BEEF-vdW predicts that BaPdSn (space group P213, cubic) has a mean density of states in a window of roughly ±0.4 eV centred on EF of 0.384 states/eV per atom.

HISS predicts that the (001) surface of CaPd4P2 (space group P42/mnm) (9.2 Å film) has a workfunction of 4.30 eV.

vdW-DF2 gives Rh substituting for Co in Ru2Ir9Co (space group P4/mmm) (1 in 4) a mean density of states in a window of roughly ±0.4 eV centred on EF of 0.960 states/eV per atom and a degree of spin polarisation around EF of -0.29 %.

MACE-MPA-0 (machine-learned potential) gives Ta10Nb2Ru3 (space group Cm, monoclinic) an E_f of -0.20 eV per atom.

HSE06 predicts that nickel replacing platinum (8-fold site) in Pt2AuZn7 (space group P3m1, trigonal) (1 in every 6 substituted) has a mean density of states in a window of roughly ±0.4 eV centred on EF of 0.270 states/eV per atom.

r2SCAN predicts that CrTi2Te4 (space group C2/m, monoclinic) has a mean density of states in a window of roughly ±0.2 eV centred on EF of 0.745 states/eV per atom, a degree of spin polarisation around EF of 7.63 % and a max. atomic spin moment ms of 3.427 μB.

PBEsol+DMFT gives Co2GaGe (space group Fm-3m, cubic) a largest local d moment surviving at long times in the paramagnet of 0.351 μB and a max. instantaneous d moment of 1.374 μB.

Experimentally, Sc2MnS4 (cubic spinel, Fd-3m) has an ordered moment of 5.27 μB (single crystal, for Mn, 1.38 K, single-crystal neutron diffraction refinement). LDA gives Sc2MnS4 (space group C2/m, monoclinic) a max. atomic spin moment ms of 4.532 μB.

HSE06 predicts that In8PCAs6 (space group P1) (close pair) has a computed max. energy gap near EF of 0.453 eV and a computed energy separation between the highest filled and lowest empty states of 0.000 eV.

PBEsol gives cobalt replacing magnesium in MgCN2 (space group R-3m, rhombohedral) (1 in every 16 substituted) (remark: doubtful: two programs disagree under PBEsol) an energy of substitution of 4.20 eV.

mTASK gives a two-dimensional (2D) nanosheet of CdI2-type CoBr2 (1-layer) a net magnetic moment μ of 1.00 μB/atom.

N12 gives Ca substituting for Ta (site 1 of 2) in 4Hb-TaS2 (space group P63/mmc) (1 in 12) (remark: doubtful: it includes the strain energy of another functional's geometry) an energy of substitution of 1.17 eV.

PBEsol+DMFT gives the (11-20) ordered Hf0.5Zr0.25Ti0.25N surface (space group R-3m, rhombohedral) (film thickness 7.9 Å) a largest local d moment surviving at long times in the paramagnet of 0.117 μB, a max. instantaneous d moment of 1.448 μB and a quasiparticle mass enhancement of 1.046.

PBEsol gives the (100) surface of RbK2OsO4 (space group I-4m2) (12.7 Å film) a net magnetic moment μ of 0.12 μB/atom.

r2SCAN+rVV10 gives manganese replacing tin in Ca2SnO4 (space group Pbam, orthorhombic) (1 in every 8 substituted) an energy of substitution of -0.01 eV.

PBEsol predicts that germanium replacing aluminum (next to 9 Al and 3 Mn) in Mn5Al8 (space group R3m, rhombohedral) (1 in every 16 substituted) has a lattice parameter a of 12.51 Å, a cell parameter along the c axis of 7.588 Å, an avg. dopant–NN distance (12 neighbors) of 2.582 Å and a relative change in volume per atom of 0.368 %.